PET-OMat-S (machine-learned potential) gives Cu (space group Fm-3m) a longitudinal sound velocity vl (polycrystalline) of 4.847 km/s, a transverse acoustic velocity vT in polycrystalline form of 2.337 km/s and a Debye temperature from elastic constants of 343.7 K. Experiment gives Cu (Fm-3m) a longitudinal speed of sound of 5010 m/s (298 K, rolled), a transverse speed of sound of 2320 m/s, or 2.32 km/s (A1 (fcc)) and a Debye temperature of 340 K (approximate value). MACE-MPA-0 (machine-learned potential) gives Zr4CoIr3Sb4 (space group P-43m) a longitudinal sound velocity vl (polycrystalline) of 5.016 km/s, a transverse acoustic velocity vT in polycrystalline form of 2.597 km/s and a Debye temperature from elastic constants of 315.7 K. PET-OMAD-S (machine-learned potential) gives NiAs2 (space group Pa-3) (at the lattice parameters of PtAs2) a longitudinal sound velocity vl (polycrystalline) of 4.260 km/s, a transverse acoustic velocity vT in polycrystalline form of 2.437 km/s and a Debye temperature from elastic constants of 308.1 K. GGA-PBEsol gives ordered Y3In0.5Ga0.5C (space group Fm-3m) (at the lattice parameters of Y6AlGaC2) a longitudinal sound velocity vl (polycrystalline) of 5.682 km/s, a transverse acoustic velocity vT in polycrystalline form of 3.526 km/s and a Debye temperature from elastic constants of 410.4 K. GGA-PBEsol gives ordered AlP0.25As0.5Sb0.25 (space group Cm) a longitudinal sound velocity vl (polycrystalline) of 5.761 km/s, a transverse acoustic velocity vT in polycrystalline form of 3.226 km/s and a Debye temperature from elastic constants of 371.9 K. GGA-PBE predicts that ordered Sn0.5Ge0.5 (space group P63/mmc) has a longitudinal sound velocity vl (polycrystalline) of 3.239 km/s, a transverse acoustic velocity vT in polycrystalline form of 1.517 km/s and a Debye temperature from elastic constants of 173.5 K. SevenNet-0 (machine-learned potential) predicts that NbTiCo4 (space group F-43m) has a longitudinal sound velocity vl (polycrystalline) of 5.683 km/s, a transverse acoustic velocity vT in polycrystalline form of 2.564 km/s and a Debye temperature from elastic constants of 370.7 K. SevenNet-0 (machine-learned potential) predicts that CoNiAl (space group F-43m) has a longitudinal sound velocity vl (polycrystalline) of 5.692 km/s, a transverse acoustic velocity vT in polycrystalline form of 2.402 km/s and a Debye temperature from elastic constants of 338.0 K. LDA gives Al3PAs2 (space group Imm2) a longitudinal sound velocity vl (polycrystalline) of 6.423 km/s, a transverse acoustic velocity vT in polycrystalline form of 3.654 km/s and a Debye temperature from elastic constants of 434.8 K. GGA-PBEsol gives CuAu-ordered In0.5Ga0.5Sb (space group P-4m2) (remark: doubtful: the k-mesh, or the interpolation on it, may be too coarse) a longitudinal sound velocity vl (polycrystalline) of 3.660 km/s, a transverse acoustic velocity vT in polycrystalline form of 2.002 km/s and a Debye temperature from elastic constants of 210.5 K. EAM (force field) predicts that TiMoCoAl (space group F-43m) has a longitudinal sound velocity vl (polycrystalline) of 5.035 km/s, a transverse acoustic velocity vT in polycrystalline form of 2.127 km/s and a Debye temperature from elastic constants of 285.6 K. SevenNet-0 (machine-learned potential) gives half-Heusler TiCoSb (space group F-43m) a longitudinal sound velocity vl (polycrystalline) of 4.606 km/s, a transverse acoustic velocity vT in polycrystalline form of 2.123 km/s and a Debye temperature from elastic constants of 276.3 K. Experiment gives it a longitudinal speed of sound of 5.691 km/s (half-Heusler, ceramic), a transverse speed of sound of 3.23 km/s (half-Heusler, ceramic) and a Debye temperature of 416 K (polycrystal, from elastic constants, from speeds of sound). PET-OMAD-S+D3(BJ) (machine-learned potential) gives HfPtSi (space group F-43m) a longitudinal sound velocity vl (polycrystalline) of 4.763 km/s, a transverse acoustic velocity vT in polycrystalline form of 2.301 km/s and a Debye temperature from elastic constants of 294.3 K. SevenNet-l3i5 (machine-learned potential) gives NaScPd6O8 (space group Pm-3) a longitudinal sound velocity vl (polycrystalline) of 5.152 km/s, a transverse acoustic velocity vT in polycrystalline form of 2.105 km/s and a Debye temperature from elastic constants of 308.8 K. MACE-MPA-0 (machine-learned potential) gives CaTiO3 (space group Pm-3m) (on the lattice of PbTiO3) a longitudinal sound velocity vl (polycrystalline) of 8.308 km/s, a transverse acoustic velocity vT in polycrystalline form of 4.834 km/s and a Debye temperature from elastic constants of 686.9 K. Measurements on CaTiO3 (perovskite, Pnma) find a longitudinal speed of sound of 8.84 km/s (isotropic aggregate value) and a transverse speed of sound of 5.07 km/s (isotropic aggregate value). Measurements on unstrained CaTiO3 (Pnma) find a Debye temperature of 750 K. GFN1-xTB (tight binding) predicts that beta-tin Si has a longitudinal sound velocity vl (polycrystalline) of 8.688 km/s, a transverse acoustic velocity vT in polycrystalline form of 4.920 km/s and a Debye temperature from elastic constants of 635.7 K. In experiments on Si (Fd-3m), the longitudinal speed of sound is 8.929 km/s (298 K, quasi-isotropic). In experiments on Si (cubic, Fd-3m), the transverse speed of sound is 5.3 km/s and the Debye temperature is 645 K (single crystal). PET-OMAD-S (machine-learned potential) gives B1 LaS a longitudinal sound velocity vl (polycrystalline) of 4.952 km/s, a transverse acoustic velocity vT in polycrystalline form of 2.261 km/s and a Debye temperature from elastic constants of 260.6 K. When LaS (Fm-3m) is measured, the Debye temperature is 276 K (calorimetric, low-temperature specific heat). PW91 gives Ca3PbSe (space group Pm-3m) (pressure: 1 GPa) (remark: doubtful: differences from other cells or methods may come from unequal k-meshes, smearings or other settings) a longitudinal sound velocity vl (polycrystalline) of 4.087 km/s, a transverse acoustic velocity vT in polycrystalline form of 2.385 km/s and a Debye temperature from elastic constants of 247.4 K. GGA-PBEsol predicts that GaP (space group F-43m) (at the lattice parameters of InP) has a longitudinal sound velocity vl (polycrystalline) of 4.772 km/s, a transverse acoustic velocity vT in polycrystalline form of 3.350 km/s and a Debye temperature from elastic constants of 368.7 K. Measurements on unstrained GaP (zincblende, F-43m) find a Debye temperature of 456 K. PET-OMat-S (machine-learned potential) predicts that RuCuAl (space group F-43m) has a longitudinal sound velocity vl (polycrystalline) of 4.827 km/s, a transverse acoustic velocity vT in polycrystalline form of 1.208 km/s and a Debye temperature from elastic constants of 165.8 K. PBE+D3(BJ) gives PtAs2 (space group Pa-3) a longitudinal sound velocity vl (polycrystalline) of 5.061 km/s, a transverse acoustic velocity vT in polycrystalline form of 2.914 km/s and a Debye temperature from elastic constants of 368.1 K. When PtAs2 (Pa-3) is measured, the Debye temperature is 325 K (approximate). EAM (force field) gives Fe5Pt3 (space group Im-3m) a longitudinal sound velocity vl (polycrystalline) of 4.981 km/s, a transverse acoustic velocity vT in polycrystalline form of 2.408 km/s and a Debye temperature from elastic constants of 353.2 K. PET-OMat-S (machine-learned potential) gives Laves phase CsBi2 (space group Fd-3m) a longitudinal sound velocity vl (polycrystalline) of 2.509 km/s, a transverse acoustic velocity vT in polycrystalline form of 1.329 km/s and a Debye temperature from elastic constants of 129.7 K. Measurements on CsBi2 (Fd-3m) find a Debye temperature of 123 K (single crystal, calorimetric, low-temperature specific heat). MACE-MPA-0 (machine-learned potential) gives MgZnAl4S8 (space group F-43m) a longitudinal sound velocity vl (polycrystalline) of 7.089 km/s, a transverse acoustic velocity vT in polycrystalline form of 3.751 km/s and a Debye temperature from elastic constants of 469.9 K. PBEsol+D3(BJ) predicts that ordered AlP0.25As0.75 (space group Amm2) has a longitudinal sound velocity vl (polycrystalline) of 6.230 km/s, a transverse acoustic velocity vT in polycrystalline form of 3.437 km/s and a Debye temperature from elastic constants of 408.8 K. PET-OMat-S (machine-learned potential) predicts that PtCd2 (space group Fm-3m) has a longitudinal sound velocity vl (polycrystalline) of 3.067 km/s, a transverse acoustic velocity vT in polycrystalline form of 1.048 km/s and a Debye temperature from elastic constants of 125.6 K. PET-OMat-S (machine-learned potential) predicts that Li2TlPb (space group Fm-3m) (at the lattice parameters of Li2CdPb) has a longitudinal sound velocity vl (polycrystalline) of 2.743 km/s, a transverse acoustic velocity vT in polycrystalline form of 1.508 km/s and a Debye temperature from elastic constants of 183.8 K. MACE-MPA-0 (machine-learned potential) gives NaCl-type AgCl a longitudinal sound velocity vl (polycrystalline) of 3.028 km/s, a transverse acoustic velocity vT in polycrystalline form of 0.945 km/s and a Debye temperature from elastic constants of 113.9 K. Experiment gives it a longitudinal speed of sound of 3.132 km/s (rock salt, 293 K, Hill average of single-crystal constants, ultrasonic pulse), a transverse speed of sound of 1.206 km/s (rock salt, 300 K, Hill average of single-crystal constants, ultrasonic pulse) and a Debye temperature of 180 K (calorimetric, fit at T near theta/2). MACE-MPA-0 (machine-learned potential) gives LaGe3 (space group Pm-3m) a longitudinal sound velocity vl (polycrystalline) of 4.190 km/s, a transverse acoustic velocity vT in polycrystalline form of 2.251 km/s and a Debye temperature from elastic constants of 266.9 K. PET-MAD-S 1.6 (machine-learned potential) predicts that fluorite-type PtSn2 has a longitudinal sound velocity vl (polycrystalline) of 3.197 km/s, a transverse acoustic velocity vT in polycrystalline form of 1.464 km/s and a Debye temperature from elastic constants of 173.5 K. PET-OMAD-S (machine-learned potential) predicts that ScBi (space group Fm-3m) (at the lattice parameters of ScSb) has a longitudinal sound velocity vl (polycrystalline) of 3.974 km/s, a transverse acoustic velocity vT in polycrystalline form of 2.160 km/s and a Debye temperature from elastic constants of 247.3 K. PET-MAD-S 1.6 (machine-learned potential) predicts that LiAlPtSn (space group F-43m) has a longitudinal sound velocity vl (polycrystalline) of 3.582 km/s, a transverse acoustic velocity vT in polycrystalline form of 1.158 km/s and a Debye temperature from elastic constants of 155.4 K.